Compound  Symmetry  System  measured  Functional  Remark  Result
Ho3Ni2Al9  Immm  -  -  DFT-PBE  -  lattice constant a 4.220 Å; lattice constant b 9.874 Å; lattice constant c 12.08 Å
Al2AsSb  P3m1  -3% biaxial strain in the (0001) plane, other dimensions held  -  DFT-PBEsol  -  calculated band gap 0.47 eV
Pb2Sn8Se5Te5  Cm  biaxially strained by -1.6% in the (001) plane  -  DFT-HSE06  -  calculated band gap 0.17 eV
ScGaN2  P-4m2  -  -  DFT-PBE  -  density 4.476 g/cm³; mean distance to the nearest neighbour 2.029 Å; lattice constant a 3.348 Å; lattice constant c 4.722 Å; mean distance from the Sc site to its 4 nearest neighbours 2.090 Å
Al3B5P8  P3m1  -  -  PBE+D3(BJ)  -  formation energy 0.03 eV/atom
In4O4SeS  P-6m2  biaxially strained by +1% in the (0001) plane, cell otherwise fixed  -  PBE0  -  calculated smallest direct gap 0.611 eV
Li7TaO6  R3  -  -  DFT-r2SCAN  -  hole mass (harmonic mean over directions) 1.207 m_e
anhydrous calcium sulfate  F-43m  uniaxial [111] strain of +2%  unstrained CaSO4 (anhydrite, Cmcm): electronic permittivity = 2.5 (polycrystal, at optical frequencies), size of the birefringence = 0.044 (at 589 nm, gamma minus alpha); unstrained CaSO4 (anhydrite, orthorhombic): refractive index = 1.576 (at 589 nm)  DFT-PBE  -  lowest optical phonon at the zone centre (negative if imaginary) -30.01 cm⁻¹; mean electronic relative permittivity 1.833; long-wavelength refractive index (mean over directions) 1.354; birefringence (extraordinary less ordinary index) 0.003
alpha-Hg2MoO4  C2/c  +2.4% uniaxial strain along [001], other dimensions held  -  r2SCAN+rVV10  -  hole mass (harmonic mean over directions) 0.580 m_e; energy relative to the unstrained cell 2.738 meV/atom; uniaxial stress, positive in tension 2.607 GPa
Mn2Ir3Ni3  P4mm  -  -  PET-OMat-S (machine-learned potential)  -  elastic constant C44 163.3 GPa
La4Y2O9  R3  biaxially strained by +1% in the (0001) plane  -  DFT-r2SCAN  -  energy relative to the unstrained cell 2.344 meV/atom; mean in-plane stress, positive in tension 2.396 GPa
MgSnS2  -  two-dimensional crystal, uniaxial Δa/a_0 = +2%, with a the shortest lattice vector  -  DFT (LDA)  doubtful  ionization potential 6.16 eV
Co3In2Te2  R-3m  spin-restricted  -  DFT-PBEsol  -  calculated band gap 0.00 eV
Rb2K2Co3O6  C2/m  -  -  DFT-r2SCAN  -  magnetic moment 0.39 μB/atom
Sr3Nb2VO9  P-3m1  -  -  DFT-r2SCAN  -  calculated gap between filled and empty bands at the mesh's k-points, which can be wider than the band gap (0 if under 0.1 eV) 0.00 eV
SrSeO4  F-43m  -  SrSeO4 (P21/c): volume = 14.52 Å³/atom (diffraction)  DFT-PBE  -  volume 18.2 Å³/atom